Calculated properties

At the vdW-DF level, a (111) slab of fluorite-type CoSi<sub>2</sub> (9.3 Å slab) shows a density of states within about 0.2 eV of the Fermi level of 0.676 states/eV per atom.

According to DFT-r2SCAN, B6P5N (space group Cm) has a lattice constant a of 5.377 Å, a lattice constant b of 9.321 Å and a lattice constant c of 5.372 Å.

According to DFT-r2SCAN, CrTiHfN3 (space group Imm2) has a calculated band gap of 0.00 eV.

According to DFT-PBEsol, a (110) slab of strontiofluorite (SrF<sub>2</sub>) (4.1 Å slab) has an ionization energy of 7.09 eV. In experiments on SrF2 (Fm-3m), the ionisation energy is 10.96 eV (printed as work function, Fermi energy plus half the gap).

According to DFT-HSE06, the (100) surface of In2NAs (space group Pmn21) (3.9 Å film) has an electron affinity of 3.32 eV.

At the SCAN level, PdSeS (space group Pca2<sub>1</sub>) (remark: doubtful: it includes the strain energy of another functional's geometry) shows a formation energy of -0.33 eV per atom.

According to rSCAN, the (110) surface of LiH (space group Fm-3m) (4.2 Å film) has an ionization energy of 4.22 eV.

According to DFT-PBE, a (11-20) slab of Zn<sub>2</sub>SSe (space group R3m) (7.8 Å slab) has a surface energy of 0.42 J/m².

According to DFT-PBEsol, the neutral Mn self-interstitial in MnMgO<sub>3</sub> (space group R-3) (40-site supercell) has a largest shift of a host atom of 0.190 Å.

At the DFT-PBE level, a (010) slab of MoTiP<sub>2</sub> (space group Imm2) (6.6 Å slab) shows a calculated band gap of 0.00 eV.

At the DFT (LDA) level, a (001) slab of rock-salt RbCl (16.3 Å slab) shows an electron affinity of 1.69 eV. In the lab, RbCl (Fm-3m) shows an electron affinity of 0.5 eV (film, photoelectric yield with synchrotron radiation).

At the DFT-r2SCAN level, a N dopant on an O site in CoPdO<sub>2</sub> delafossite (1 of 14 replaced) (remark: doubtful) shows a density of states within about 0.4 eV of the Fermi level of 0.253 states/eV per atom.

According to DFT (LDA), a neutral interstitial He atom in MoWNb<sub>2</sub>Se<sub>8</sub> (space group Pmm2) (24-site supercell) has a density of states within about 0.4 eV of the Fermi level of 0.479 states/eV per atom.

At the DFT-r2SCAN level, a (100) slab of SnSi<sub>2</sub> (space group Imma) (8.1 Å thick hydrogen-passivated film) shows an electron affinity of 3.70 eV.

According to DFT-r2SCAN, a neutral Mg-site vacancy (next to 2 Ag and 10 Mg) in AgMg<sub>14</sub>Sb (space group P-6m2) (32-site supercell) has a mean outward shift of the defect site's first shell of neighbours of -0.070 Å and a largest shift of a host atom of 0.287 Å.

According to DFT-PBE, the (100) surface of RuAl2 (space group I4/mmm) (12.5 Å film) has a work function of 4.29 eV.

At the DFT-PBE level, Pb<sub>3</sub>Si<sub>3</sub>N<sub>8</sub> (space group P-6) shows a volume of 14.2 Å³ per atom.

According to revPBE+D3(BJ), InSbSeTe<sub>2</sub> (space group R3m) (remark: doubtful: it includes the strain energy of another functional's geometry) has a formation energy of -0.21 eV per atom.

According to WC, a (110) slab of beta-AlNi (8.2 Å slab) (remark: doubtful: it includes the strain energy of another functional's geometry) has a surface energy of 1.80 J/m².

At the DFT-HSE06 level, Ge substituting for Sc in YScAl2O6 (space group R3) (1 in 4) shows a calculated widest gap near the Fermi level of 3.139 eV, a calculated gap between filled and empty levels of 1.696 eV, a net spin moment of the cell of 1 μB and a largest spin moment on one atom of 0.158 μB.

At the revPBE level, a Bi dopant on a Te site (site 3 of 5) in Mn<sub>2</sub>Cd<sub>3</sub>Te<sub>5</sub> (space group Cm) (1 of 15 replaced) shows a net spin moment of the cell of 29 μB and a largest spin moment on one atom of 4.783 μB.

At the DFT-PBE level, Mg3Cd3Te5Se (space group Cm) shows a volume of 34.1 Å³ per atom.

According to DFT-r2SCAN, a neutral interstitial O atom in half-Heusler BiPtGd (24-site supercell) (remark: doubtful) has a net spin moment of the cell of 56.66 μB and a largest spin moment on one atom of 7.034 μB.

At the DFT-r2SCAN level, Hf<sub>2</sub>ZrC<sub>2</sub>N (space group C2) shows a volume of 12.4 Å³ per atom.